Formula; Symmetry; Case; Method; Remark; Result; observed
AsGaInSb; #156; (11-20) facet, film thickness 4.3 Å; r²SCAN; -; theoretical smallest direct gap 1.642 eV; -
rock-salt AgCl; Fm-3m; (001) surface, 21.8 Å film; PBE0@PBE; -; electron affinity 3.68 eV; AgCl (Fm-3m): electron affinity = 3 eV
wurtzite boron monophosphide; -; (10-10) facet, film thickness 11.1 Å; HSE06@PBE; -; theoretical band gap 1.31 eV; bulk BP (F-43m): band gap = 2.0 eV (300 K)
Al2AsP; #156; neutral vacancy on the arsenic sublattice (VAs), vs. pure elements, 36 atoms/cell; r²SCAN; doubtful: it includes the strain energy of another functional's geometry; formation energy 4.72 eV; -